Calculated properties

[r²SCAN+rVV10] Tl4HfS4 (space group P-1): volume = 26.2 Å³ per atom [expt.: volume 26.25 Å³/atom (296 K, diffraction)]
[G0W0 from r²SCAN] chalcopyrite MgSiP2 (space group I-42d, no. 122): calculated least direct gap by G0W0 with spin-orbit coupling = 2.34 eV, calculated excess of the least direct gap over the band gap by G0W0 with spin-orbit coupling = 0.00 eV